Simulation summary

[PBEsol] Rh2NbW5 in P-4m2, No. 115 (remark: without LO-TO splitting): highest Γ-point phonon frequency = 314 cm⁻¹
[r²SCAN] Ga3CuSb2Se2 in P-4m2, No. 115, same cell size and shape as CuGa3As2Se2 (remark: without LO-TO splitting): highest Γ-point phonon frequency = 283 cm⁻¹
[r²SCAN] SnSiO4 in Pmn21, No. 31 (remark: without LO-TO splitting): highest Γ-point phonon frequency = 892 cm⁻¹
[PBEsol] Mn2C in I4/mcm, No. 140 (remark: without LO-TO splitting): highest Γ-point phonon frequency = 507 cm⁻¹
[r²SCAN] Rh3Ca2As in R-3m, No. 166 (remark: without LO-TO splitting): highest Γ-point phonon frequency = 267 cm⁻¹
[rVV10] MoTiW2Se8 in Pmm2, No. 25, +2.25% [010]/[100] shear strain (remark: without LO-TO splitting): highest Γ-point phonon frequency = 309 cm⁻¹
[HSE06] NbPt2Ni in I-4m2 (remark: without LO-TO splitting): highest Γ-point phonon frequency = 203 cm⁻¹
[HSE03] HfMoSi2C4 in P3m1 (remark: without LO-TO splitting): highest Γ-point phonon frequency = 905 cm⁻¹
[r²SCAN] strontium gallate in Pnma, No. 62 (remark: without LO-TO splitting): highest Γ-point phonon frequency = 636 cm⁻¹
[PET-MAD-S 1.6 (machine-learned potential)] Mo3RuN4 in P-3m1 (remark: without LO-TO splitting): highest Γ-point phonon frequency = 488 cm⁻¹
[PBEsol] ZnLiRbSe2 in I-4m2, No. 119 (remark: without LO-TO splitting): highest Γ-point phonon frequency = 376 cm⁻¹
[EAM (force field)] CuCo2Ti2 in Immm, No. 71, same cell size and shape as Ti2Co2Al (remark: doubtful: it relaxed to a cell whose proportions differ from the given one's by over 8%; without LO-TO splitting): highest Γ-point phonon frequency = 310 cm⁻¹
[PET-OMat-S (machine-learned potential)] Co4NiPtGa6 in I4/mmm, at 10 GPa (remark: without LO-TO splitting): highest Γ-point phonon frequency = 301 cm⁻¹
[optPBE-vdW] Pt2MoW in Pmmm, No. 47 (remark: without LO-TO splitting): highest Γ-point phonon frequency = 191 cm⁻¹
[AM05] silicon(IV) oxide in P6322, No. 182 (remark: without LO-TO splitting): highest Γ-point phonon frequency = 1245 cm⁻¹; vs measured: SiO2 (rutile (stishovite), P42/mnm): highest zone-centre phonon 967 cm⁻¹ (Raman scattering)
[LDA] BiTl3Te4 in I4/mmm, No. 139 (remark: without LO-TO splitting): highest Γ-point phonon frequency = 104 cm⁻¹